At the DFT (PBE) level, β-gallium sesquioxide (uniaxial [010] strain of +2%) shows an energy relative to the unstrained cell of 3.100 meV/atom and a uniaxial stress, positive in tension of 4.628 GPa.

At the PET-MAD-S 1.6 (machine-learned potential) level, Bi2Se3O10 (C2/c) (ε_biax = -1.2% in the (001) plane) shows a volume of 14.7 Å³ per atom. Experiment gives unstrained Bi2Se3O10 (C2/c) a volume of 14.59 Å³/atom (173 K, diffraction).

According to r2SCAN meta-GGA, Tl2SiBrI5 (I4mm) has a formation energy of -0.66 eV per atom.

According to DFT (PBEsol), Co2AgCu2 (C2/m) (uniaxial [001] strain of +2%) has a density of states within about 0.2 eV of the Fermi level of 0.927 states/eV per atom, a spin polarisation near the Fermi level of -66.19 %, a largest spin moment on one atom of 1.628 μB, an energy relative to the unstrained cell of 0.680 meV/atom and a uniaxial stress, positive in tension of 0.945 GPa.

At the DFT (PBEsol) level, Sc3In2AlN6 (Cm) (remark: doubtful) shows a hole mass (harmonic mean over directions) of 0.537 m_e.

According to DFT (PBE), Cd4Hg2STe5 (P3m1) (uniaxial [0001] strain of -2%) has an energy relative to the unstrained cell of 2.258 meV/atom and a uniaxial stress, positive in tension of -0.934 GPa.

According to HSEsol, ordered Ge1.5Si1.5N4 (P-6) has a calculated band gap of 4.62 eV.

According to r2SCAN meta-GGA, HfSi2N4 (P21/m) has a mean distance from the Hf site to its 4 nearest neighbours of 2.032 Å.

According to mBJ, Sc2YAlO6 (P-6m2) has a mean electron effective mass of 0.71 electron masses.

At the DFT (PBEsol) level, TiTa (Cmmm) shows a lattice constant a of 3.228 Å, a lattice constant b of 4.591 Å, a lattice constant c of 4.592 Å, a density of 11.16 g/cm³, a mean distance to the nearest neighbour of 2.806 Å and a shortest distance from Ti to its first shell of neighbours of 2.806 Å.

At the PBE+D3(BJ) level, Ga2PSb (P3m1) shows a volume of 24.5 Å³ per atom.

At the DFT (PBEsol) level, CsRbO (F-43m) shows a mean electron effective mass of 0.33 electron masses.